1. Ca₃₂Ti₇WN₃₂ in P1, no. 1: r²SCANh atomic volume 15.7 Å^3/atom
2. SmMnSi₂ in Cmcm, no. 63: r2SCAN atomic volume 17.9 Å^3/atom
3. CuAu₄ in R3̄m, no. 166: r2SCAN atomic volume 16.5 Å^3/atom
4. Hf₃Zn₃O in Fd3̄m, no. 227: r2SCAN atomic volume 15.2 Å^3/atom
5. ferrous aluminate in I4₁/amd, no. 141: r²SCAN+U atomic volume 9.7 Å^3/atom; vs expt.: FeAl2O4 (Fd-3m): volume = 9.69 Å³/atom (diffraction)
6. lithium metathiogermanate in Cmc2₁, no. 36: r2SCAN atomic volume 20.4 Å^3/atom
7. InAsTe3 in Cm: r2SCAN atomic volume 36.8 Å^3/atom
8. La₂ZnSb₄ in P4̄m2, no. 115: r²SCAN+rVV10 atomic volume 28.4 Å^3/atom
9. BaAg2MnV2O8 in P-3: HSE06+D3 atomic volume 13.6 Å^3/atom; vs expt.: volume = 13.95 Å³/atom (diffraction)
10. PbMg₈Hg₈Cd₁₅Se₃₂ in P4̄, no. 81: HSEsol atomic volume 27.8 Å^3/atom
11. 1T-chromium diselenide: r²SCAN+rVV10 atomic volume 20.3 Å^3/atom
12. Cu₂TiSe₃ in C2/m, no. 12: r2SCAN atomic volume 19.5 Å^3/atom
13. Ba₂Nb₂O₇ in Cmc2₁, no. 36: HSE06 atomic volume 15.1 Å^3/atom
14. Zn₄BeS₅ in I4̄, no. 82: r2SCAN atomic volume 18.4 Å^3/atom
15. Ba₃MgSi₂O₈ in C2/c, no. 15: r2SCAN atomic volume 14.2 Å^3/atom
16. Lu₂WO₆ in P2/c, no. 13: HSE06 atomic volume 12.0 Å^3/atom; vs expt.: volume = 11.96 Å³/atom (300 K, diffraction)
17. NiCo2S4 in Fd-3m: r²SCAN+rVV10 atomic volume 14.2 Å^3/atom
18. BiInS₂ in P2₁/m, no. 11: r2SCAN atomic volume 27.0 Å^3/atom
19. CsCl-type LaMg: r²SCAN+rVV10 atomic volume 31.1 Å^3/atom; vs expt.: volume = 31.29 Å³/atom (diffraction)
20. LiGa(BO₃)(OH)·H₂O in Cc, no. 9: r²SCAN+rVV10 atomic volume 10.6 Å^3/atom
21. Sc₃Se₃S in I4₁32, no. 214: r2SCAN atomic volume 22.0 Å^3/atom
22. KVN2 in Pbca: r2SCAN atomic volume 15.7 Å^3/atom
23. Ag₂HgSiTe₂Se₂ in C2, no. 5: r²SCAN+rVV10 atomic volume 27.6 Å^3/atom
24. monocalcium silicate in P2₁/c, no. 14: r²SCAN+rVV10 atomic volume 12.1 Å^3/atom; vs expt.: CaSiO3 (P-1): volume = 13.26 Å³/atom (diffraction)
25. Ir3Ge7-type trimolybdenum heptaantimonide, nonmagnetic calculation: r²SCAN+rVV10 atomic volume 22.0 Å^3/atom
26. CsNaTe in P4/nmm, no. 129: HSEsol atomic volume 39.1 Å^3/atom
27. MgCd₇Zn₈Se₈S₈ in P1, no. 1: r2SCAN atomic volume 23.8 Å^3/atom
28. LaNiAl6 in P4/mmm: r2SCAN atomic volume 18.6 Å^3/atom
29. TmIrO4 in P2/c: r2SCAN atomic volume 12.2 Å^3/atom
30. double perovskite Sr₂CrTaO₆: HSE06 atomic volume 12.2 Å^3/atom
31. BaCa₃Ti₄O₁₂ in P4/mmm, no. 123: r2SCAN atomic volume 11.8 Å^3/atom
32. YAlO3 in P63cm, no spin: r²SCAN+rVV10 atomic volume 11.6 Å^3/atom; vs expt.: YAlO3 (P63/mmc): volume = 12.34 Å³/atom (diffraction)